DFT results

DFT-PBEsol run on MgO2 (space group R-3m), (11-20) surface, 7.9 Å film finished: ionization potential = 4.51 eV
DFT-PBE run on K2RuMoO6 (space group P4/mmm, #123), neutral K vacancy defect, 30-atom simulation cell finished: average outward movement of the atoms coordinating the defect site = -0.001 Å, max. displacement of host atoms = 0.040 Å
DFT-PBEsol run on Cs2MnH5F (space group I4mm) finished: cell volume per atom = 18.8 Å3/atom
revPBE+D3(BJ) run on vacancy-ordered double perovskite cesium tin(IV) iodide (1 1 1) surface, 20.9 Å slab (remark: doubtful: the gap is so narrow that the bands may be crossed or inverted) finished: computed minimum direct band gap = 0.101 eV
DFT-PBEsol run on Ti3CN2 (space group P-3m1, #164) finished: D(E) averaged from about 0.4 eV below to about 0.4 eV above E_F = 0.353 states/eV per atom
vdW-DF-cx run on MoReS4 (space group Pm, #6), sheet, 1 ML finished: D(E) averaged from about 0.2 eV below to about 0.2 eV above E_F = 0.515 states/eV per atom
DFT-PBEsol run on ordered Si0.5Ge0.5C (1 0 0) surface (space group P-4m2, #115), 4.7 Å slab, dangling bonds saturated with H finished: ionization potential = 4.92 eV
r²SCAN+D3(BJ) run on In3Ga3Se5Te (space group Cm, #8), sheet, 2L finished: m_e* = 0.18 m0
DFT-PBE run on V2CN (space group P4/mmm, #123) finished: ΔE_f = -0.75 eV atom⁻¹
DFT-PBEsol run on beta-silicon nitride (0001) surface (space group P6_3/m, #176), 4.4 Å slab finished: electron affinity = 4.60 eV [lab value: Si3N4 (amorphous): electron affinity 2.1 eV]
DFT-PBE run on MgHf2O5 (space group Cmcm) finished: ΔE_f = -3.35 eV atom⁻¹
DFT-r2SCAN run on Ge3Si13 (space group Pm), neutral Ge-on-Si antisite (site 12 of 13), 32-atom cell, Si-rich (remark: doubtful: it includes the strain energy of another functional's geometry) finished: E_f = -0.08 eV
vdW-DF-C09 run on NbWMoS6 (space group Cm, #8) finished: D(E) averaged from about 0.2 eV below to about 0.2 eV above E_F = 0.335 states/eV per atom
DFT-r2SCAN run on ordered Hf0.5Ti0.5Si2 (space group Amm2, #38), Zr atom occupying a Hf lattice site, sublattice concentration 1/9 finished: D(E) averaged from about 0.4 eV below to about 0.4 eV above E_F = 0.245 states/eV per atom
mBJ run on ordered ZnTe0.25Se0.75 (space group P-43m, #215), neutral Te antisite on the Se site, 32-atom simulation cell finished: computed largest spacing between adjacent energy levels near the Fermi level = 2.289 eV, computed HOMO-LUMO energy gap ΔE_HL = 2.289 eV
DFT-PBE run on B20 ruthenium monosilicide finished: ΔE_f = -0.61 eV atom⁻¹ [lab value: RuSi (phase not stated): formation enthalpy -84.098 kJ/mol]
SevenNet-0 (machine-learned potential) run on Be2YTaSi2 (space group P-3m1), La substituting for Y, 1 in 4 finished: substitution energy E_sub = 0.24 eV
DFT (LDA) run on Rb3Bi (0001) surface (space group P6_3/mmc, #194), 17.4 Å slab (remark: doubtful) finished: workfunction = 2.40 eV
PBEsol0 run on diamond cubic Si (space group Fd-3m) finished: computed band gap E_g = 1.87 eV [lab value: band gap 1.12 eV (diamond cubic, 300 K, absorptance spectroscopy with Tauc analysis)]
DFT-PBE run on KMgSb (1 0 0) surface (space group P4/nmm, #129), 19.4 Å slab finished: surface energy σ = 0.41 J m-2
DFT-r2SCAN run on In3GaAl2N6 (space group P1, #1) finished: unit-cell parameter a = 3.312 Å, b-axis lattice constant = 5.387 Å, unit-cell edge length c = 8.894 Å
PW91 run on Fe3Pt, (111) film, around 9 Å in thickness finished: D(E) averaged from about 0.2 eV below to about 0.2 eV above E_F = 1.220 states/eV per atom, maximum spin magnetic moment on a single atom = 2.869 μB
vdW-DF-cx run on ordered WS1.5Se0.5 (space group Cm, #8), sheet, 2L (remark: doubtful) finished: ionization potential = 5.65 eV
PET-MAD-S 1.6 (machine-learned potential) run on SnPb3SeS3 (space group Pm-3m, #221) finished: Hill shear modulus = 26.58 GPa, modulus of elasticity (Hill average) = 68.54 GPa, elastic stiffness constant C11 = 126.1 GPa, elastic stiffness constant C12 = 18.30 GPa, elastic stiffness constant C44 = 15.85 GPa, largest normal-mode wavenumber at the simulation cell's Brillouin-zone center = 98.96 cm⁻¹
DFT-r2SCAN run on NaAlSi (1 0 0) surface (space group P4/nmm, #129), 8.2 Å slab finished: ionization potential = 3.39 eV
PET-OMAD-S (machine-learned potential) run on HgSb4 (space group P21/c), (001) surface, 19.1 Å film finished: surface energy σ = 0.37 J m-2
DFT-r2SCAN run on Sr3Ta2NbO9 (space group P-3m1) finished: D(E) averaged from about 0.4 eV below to about 0.4 eV above E_F = 0.228 states/eV per atom, formation energy referenced to the Pm-3m phases of SrTaO3 and SrNbO3 = -9.133 meV per atom
DFT-r2SCAN run on K4ZnP2 (space group R-3m, #166), neutral Zn vacancy defect, 28-atom simulation cell finished: net spin magnetic moment per cell = 0.001 μB, maximum spin magnetic moment on a single atom = 0.000 μB
DFT-PBE run on Pt3PdBi8 (0001) surface (space group R-3, #148), 11.7 Å slab finished: surface energy σ = 0.75 J m-2
mBJ run on InAl5N6 (space group Cm, #8), neutral N vacancy defect (site 3 of 6), 36-atom simulation cell finished: net spin magnetic moment per cell = 1 μB, maximum spin magnetic moment on a single atom = 0.093 μB
PBE+D3(BJ) run on low cristobalite (silica), (0 0 1) surface plane, 8.8 Å slab (remark: doubtful: it includes the strain energy of another functional's geometry) finished: surface energy σ = 1.99 J m-2 [lab value: SiO2 (phase not stated): mean surface energy 0.307 J/m² (silica)]
DFT (LDA) run on PbCdSSe (11-20) surface (space group R3m, #160), 8.1 Å slab finished: computed minimum direct band gap = 1.633 eV